Q: What does GGA-PBEsol give for PdCuZn2 intermetallic (Fm-3m)?
A: The energy of formation is -0.3 eV per atom.

When MoSe2 (P-6m2) is measured, the optical gap is 1.63 eV (film, 1 layer, 8 K, photoluminescence).
Task: estimate the r2SCAN+D4 result for molybdenum(IV) selenide (P-6m2).
Answer: calculated band gap 1.2 eV

Q: What does r2SCAN+rVV10, for the best-conducting or the mean polarisation give for NbTe2 (Fd-3m)?
A: The energy of the lowest plasmon for the best-conducting or the mean polarisation is 18.96 eV.

Q: What does r²SCAN give for Mn3Sb2 (P42/nmc)?
A: The density is 5.31 g/cm³, the energy above competing phases is 64 meV/atom and the cohesive energy is 3.09 eV/atom.

Task: estimate the HSE06 result for CaHg2B6O12 (C2).
Answer: calculated least direct gap 5.12 eV, calculated band gap with spin-orbit coupling 5.05 eV, density 4.45 g/cm³ and energy above competing phases 39 meV/atom

In the lab, V3CAs (Cmcm) shows a volume of 12.21 Å³/atom (diffraction).
Task: estimate the GGA-PBEsol result for V3CAs (Cmcm) (compare: mixture).
Answer: volume in PBEsol 11.73 Å³ per atom and formation energy in PBEsol -0.596 eV per atom

Task: estimate the the Bethe-Salpeter equation (on r2SCAN's bands) result for GeICl (P3m1).
Answer: binding energy of the lowest singlet exciton by the Bethe-Salpeter equation 0.187 eV

Task: estimate the isotropic Eliashberg theory in PBEsol result for L21 Cu2HfAl.
Answer: superconducting temperature by isotropic Eliashberg theory 0.0 K

Q: What does DD-r2SCANH with spin-orbit coupling give for SrBeAsH (P3m1)?
A: The calculated band gap is 2.4 eV.

Q: What does r²SCAN give for Pb2InSbO6 (R3)?
A: The density is 9.00 g/cm³, the energy above competing phases is 58 meV/atom and the cohesive energy is 4.28 eV/atom.

Task: estimate the r2SCAN, from the optical spectrum result for BaGa3Ge (I4mm) (wavelength: 200, thickness: 10).
Answer: plasma energy of the free electrons 4.66 eV

Q: What does r2SCAN+rVV10 give for CeNH (P4/nmm)?
A: The net moment is 0.0 μB per atom.